In the lab, bulk GeO2 (rutile, P42/mnm) shows a band gap of 4.6 eV (single crystal, spectroscopic ellipsometry). Calculations on the (100) alpha-PbO2-type germania surface [Pbcn] (slab thickness = 4.4 Å) with HSE06@PBE yield a calculated E_g of 3.8 eV. Calculations on a neutral tellurium-site vacancy (VTe) (site 2 of 2) in a sheet of Hf₄SeS₃Te₄ (relative to the pure elements, supercell of 36 atoms) with r²SCAN (remark: doubtful: it includes the strain energy of another functional's geometry) yield a ΔE_f of 2.4 eV. Calculations on the (010) facet of modderite (cobalt arsenide) (slab thickness = 7.0 Å) with r²SCAN+rVV10 yield an average DOS within approximately ±0.4 eV of the Fermi level of 0.574 states/eV per atom, a spin polarization near the Fermi level of -32.27 % and a highest spin magnetic moment among all atomic sites of 1.155 μB. With PBE, we obtain for In₃Ga₂P₃SbAs [Pm] a density of 4.821 g/cm3, an average nearest-neighbour interatomic distance of 2.535 Å, an a of 7.311 Å, a cell length b of 4.217 Å, a c lattice constant of 17.45 Å and a conventional-cell β of 98.03 °. Calculations on a free-standing 2D crystal of chromium thiophosphate [C2/m] (layer number N = 1) with HSE03 (remark: doubtful: the run may have ended in a false, metastable or unconverged electronic or spin state) yield a highest spin magnetic moment among all atomic sites of 3.050 μB. With optB88-vdW, we obtain for a neutral beryllium-site vacancy (VBe) (site 2 of 2) in Be₃ZnO₄ (beryllium zinc oxide) [I4̄2m] (biaxially strained by +0.5% in the (001) plane, cell of 40 atoms) a calculated largest spacing between adjacent energy levels near the Fermi level of 4.524 eV and a calculated highest occupied to lowest unoccupied eigenvalue gap of 0.000 eV. With PBE, we obtain for the (100) facet of Mo₂CoS₄ (molybdenum cobalt sulfide) [C2/m] (slab thickness = 5.5 Å) a calculated E_g of 0.0 eV. With PBEsol, we obtain for ScInAlGaO₆ [R3] a density of 5.512 g/cm3, an average nearest-neighbour interatomic distance of 1.967 Å, an a of 5.173 Å, a c lattice constant of 13.74 Å, an average bond length from Ga to its 6 closest atoms of 2.032 Å and an average bond length from Al to its 6 closest atoms of 1.947 Å. Calculations on the (010) surface of PtPdSi2 [Pmc21] (6.1 Å film) with PBE yield an average DOS within approximately ±0.2 eV of the Fermi level of 0.459 states/eV per atom. Calculations on antimony substituting for sulfur (SbS) in a sheet of In₂SeS (with 11.1% antimony) with PBEsol (remark: doubtful) yield an ionization potential of 5.9 eV. Calculations on Ga₂Al₂P₃Cl₃ [C2] with PBEsol yield a conduction-band effective mass of 0.17 mₑ. Calculations on the (010) surface of Ge2NPO [Cc] (12.4 Å film) with HSE06@PBE yield an ionization potential of 6.2 eV. Calculations on Mg7Zn [P-6m2] with PBE yield a Debye temperature (elastic) of 331.5 K. When CdIn2Se4 (I-4) is measured, a = 5.81 Å (β, 300 K) and the density is 5.54 g/cm³ (β). Calculations on defect chalcopyrite CdIn2Se4 [I-4] with PBE yield an a of 6.004 Å, a c lattice constant of 11.79 Å, a density of 5.138 g/cm3, an average nearest-neighbour interatomic distance of 2.646 Å and an average bond length from In to its 4 closest atoms of 2.639 Å. With MACE-MPA-0 (machine-learned potential), we obtain for the (100) HInO₂ surface [Pmn2₁] (slab thickness = 11.7 Å) a surface formation energy of 1.2 J m-2. With PBEsol, we obtain for Li₂AgIn intermetallic [F4̄3m] an average DOS within approximately ±0.4 eV of the Fermi level of 0.332 states/eV per atom. With PBE, we obtain for YGa₃N₄ (yttrium gallium nitride) [Pm] a volume per atom of 13 Å3/atom. Calculations on the (112̄0) Al₂PAs surface [R3m] (slab thickness = 11.8 Å) with LDA yield an ionization potential of 5.7 eV. With PET-OMat-S (machine-learned potential), we obtain for In substituting for Ga in GaAl3N4 [P3m1] (1 in 4) a substitutional energy of 1.8 eV. With BLYP+D3, we obtain for the (001) CsSbO₂ surface [C2/c] (slab thickness = 9.4 Å) a surface formation energy of 0.4 J m-2. With PET-OMat-S+D3(BJ) (machine-learned potential), we obtain for a free-standing 2D crystal of SnSb₂Se₂Te₂ [R3m] (layer number N = 1) a cleavage energy E_cl of 0.5 J m-2. With PET-OMat-S (machine-learned potential), we obtain for Cd substituting for Al in In2Ga2AlSb5 [R3m] (1 in 4) a substitutional energy of 0.4 eV. With PBE, we obtain for aluminum substituting for silicon (AlSi) (site 2 of 3) in a sheet of Si₃H (1-in-24 replacement) (remark: doubtful) a WF of 4.8 eV. Calculations on Pb₂SiGeO₆ [Cm] with LDA yield an average bond length from Ge to its 4 closest atoms of 1.754 Å and an average bond length from Si to its 4 closest atoms of 1.794 Å. With PBE, we obtain for a (10-10) film of MgIn5 (about 10 Å thick ({11-20} on the underlying hexagonal axes), with Ag for the outermost In) (remark: doubtful) an average DOS within approximately ±0.2 eV of the Fermi level of 0.310 states/eV per atom. With rev-vdW-DF2, we obtain for a neutral germanium-on-tellurium antisite (GeTe) (3-fold site) in SnGe₃Se₂Te₂ [R3m] (relative to the pure elements, supercell of 32 atoms) a ΔE_f of 1.3 eV. As measured, BN (phase not stated) has a formation enthalpy of -254.4 kJ/mol (298 K). Calculations on boron nitride [P6̄m2] with SCAN (remark: doubtful: it includes the strain energy of another functional's geometry) yield a formation energy from the elements of -1.4 eV per atom. With PBE+D3(BJ), we obtain for Sn₃Se₅S [R3] a SnS₂–SnSe₂ mixing energy (P3̄m1 endmembers as reference) of 3.036 meV atom⁻¹ and a directionally averaged hole effective mass (harmonic mean) of 0.571 mₑ. Calculations on the (0001) facet of InGaO₃ (indium gallium oxide) [R3̄] (slab thickness = 9.4 Å) with PBEsol yield an average nearest-neighbour interatomic distance of 1.984 Å, a height difference between the highest and lowest nuclei in the film of 7.194 Å and a smallest interatomic separation of 1.908 Å. Calculations on sulfur substituting for phosphorus (SP) in aluminum phosphide [Imm2] (1-in-16 doping, with +0.8% equibiaxial strain parallel to (110)) with PBE yield an a of 3.857 Å, a cell length b of 3.924 Å, a c lattice constant of 5.550 Å, a mean distance between the dopant and its 4 nearest neighbours of 2.470 Å and a change in average atomic volume of -0.469 %. Calculations on Ga substituting for Ge in GeSb2Te4 [R-3m] (1 in 4) with TPSS yield an average DOS within approximately ±0.4 eV of the Fermi level of 0.465 states/eV per atom. With PBE, we obtain for LaScTe [P4/nmm] a calculated E_g of 0.0 eV.